{"compound": "WS2", "space_group": "P63/mmc", "method": "PBE+D3(BJ)", "hole effective mass mh* harmonically averaged over directions [m_0]": 0.633, "observed": "WS2 (single layer, P63/mmc): hole mass = 0.39 m_e (monolayer, film, 300 K, parabolic fit of ARPES bands)"}
{"compound": "CdZn5S6", "space_group": "P3m1", "method": "r²SCAN", "hole effective mass mh* harmonically averaged over directions [m_0]": 0.623}
{"compound": "Y5Al3O12", "space_group": "P-1", "method": "GGA-PBE", "remark": "doubtful", "hole effective mass mh* harmonically averaged over directions [m_0]": 1.186}
{"compound": "tetragonal WO3", "space_group": "P4/ncc", "system": "(001)-plane biaxial strain: +3.6%", "method": "GGA-PBEsol", "remark": "doubtful", "hole effective mass mh* harmonically averaged over directions [m_0]": 1.647}
{"compound": "Ta3NbN4O4", "space_group": "Cm", "method": "mBJ", "remark": "doubtful", "hole effective mass mh* harmonically averaged over directions [m_0]": 1.391}
{"compound": "Sc3GaN4", "space_group": "C2/m", "system": "on the lattice of Sc3InN4", "method": "GGA-PBE", "hole effective mass mh* harmonically averaged over directions [m_0]": 0.451}
{"compound": "MgAg2GeTe4", "space_group": "I-4", "method": "GGA-PBEsol", "remark": "doubtful: the gap is so narrow that the bands may be inverted", "hole effective mass mh* harmonically averaged over directions [m_0]": 0.088}
{"compound": "GaAlO3", "space_group": "R3m", "system": "(11-20)-plane biaxial strain: +1.6%", "method": "WC", "hole effective mass mh* harmonically averaged over directions [m_0]": 0.749}
{"compound": "TiSnPt2S8", "space_group": "C2/m", "system": "+3.6% (001) biaxial strain, out-of-plane dimension fixed", "method": "GGA-PBE", "hole effective mass mh* harmonically averaged over directions [m_0]": 0.796, "strain energy [meV per atom]": 16.37, "mean in-plane normal stress in the tension-positive convention [GPa]": 3.278}
{"compound": "Tl2LiBiCl6", "space_group": "P4/mmm", "method": "GGA-PBE", "hole effective mass mh* harmonically averaged over directions [m_0]": 0.204}
{"compound": "Al5InSb4As2", "space_group": "Cm", "method": "LDA", "hole effective mass mh* harmonically averaged over directions [m_0]": 0.192}
{"compound": "wurtzite BeS", "space_group": "P63mc", "method": "TPSS", "hole effective mass mh* harmonically averaged over directions [m_0]": 0.596}